Compound & Symmetry & System & Functional & Remark & Ionization energy [eV] & experimental value \\
\hline
orthorhombic AgInSe$_2$(010) surface & - & 17.1 Å film & HSEsol & - & 6.13 & - \\
Cd5S3SeTe & Imm2 & (010) surface, 8.5 Å film & HSE & - & 5.77 & - \\
monoclinic AlBN$_2$(010) surface & Pc & 16.9 Å film & HISS & - & 6.08 & - \\
monoclinic RbTiSe$_2$(001) surface & C2/c & 11.0 Å film & DFT-LDA & - & 3.90 & - \\
tetragonal AuAlS$_2$(101) surface & P4$_2$/m & 4.2 Å film & mTASK & - & 5.92 & - \\
orthorhombic PtS$_2$ & Pbca & atomically thin sheet, 3 layers & rev-vdW-DF2 & - & 5.51 & - \\
orthorhombic RbAuS$_2$(100) surface & Cmcm & 11.4 Å film & HSE & - & 4.87 & - \\
MgPbSe2 & C2/m & (100) surface, 16.2 Å film & r²SCAN & - & 4.50 & - \\
orthorhombic TlI$_3$(010) surface & Pnma & 6.2 Å film & r²SCAN & - & 6.39 & - \\
orthorhombic LiO(001) surface & Pnma & 12.3 Å film & r²SCAN & - & 4.16 & - \\
Zr2S3Se & Pmn21 & sheet, 1 layer & DFT-LDA & - & 6.27 & ZrS1.5Se0.5 (alloy, P-3m1): ionisation energy 6.74 eV ((001) face, photoemission threshold) \\
tetragonal AuGeP$_2$(110) surface & I$\bar{4}$2d & 7.8 Å film & HSE & - & 5.36 & - \\
rhombohedral BaBiO$_3$(11$\bar{2}$0) surface & R$\bar{3}$ & 9.3 Å film & r²SCAN & - & 5.22 & - \\
tetragonal CdSe(001) surface & P4$_2$/mnm & 10.8 Å film & N12 & - & 5.36 & CdSe (wurtzite, P63mc): ionisation energy 6.5 eV \\
NiGaO$_3$ & - & film, in (001) orientation,, about 9 Å thick ({0001} on the underlying hexagonal axes) & HSE & doubtful: this k-mesh is coarse for a metal & 6.70 & - \\
Ga₃TeSeS & - & isolated sheet & GGA-PBEsol & doubtful & 5.20 & - \\
zircon-type ScVO$_4$(110) surface & I4$_1$/amd & 7.2 Å film & BLYP & - & 7.27 & - \\
ZnIn2SnSb4 & I-42m & (100) surface, 6.4 Å film & r²SCAN & - & 5.01 & - \\
CoO$_6$ReSr$_2$ & P2$_1$/c & (0 1 0) surface plane, 5.5 Å slab & HSE & not the ground state; doubtful & 5.00 & - \\
monoclinic In$_5$GaTeSe$_5$ & Cm & atomically thin sheet, 2 layers & PBEsol+D3(BJ) & doubtful & 5.47 & - \\
monoclinic NaCdSbS$_3$(110) surface & C2/c & 8.5 Å film & PBEsol+D3(BJ) & - & 4.94 & - \\
monoclinic PbSnS$_2$(010) surface & C2/m & 4.1 Å film & GGA-PBEsol & - & 4.82 & - \\
hexagonal ScSH(11$\bar{2}$0) surface & P$\bar{6}$m2 & 8.7 Å film & r²SCAN+D3(BJ)-ATM & - & 5.38 & - \\
rhombohedral SnZrBr$_6$(11$\bar{2}$0) surface & R$\bar{3}$ & 10.2 Å film & r²SCAN+D3(BJ)-ATM & - & 6.86 & - \\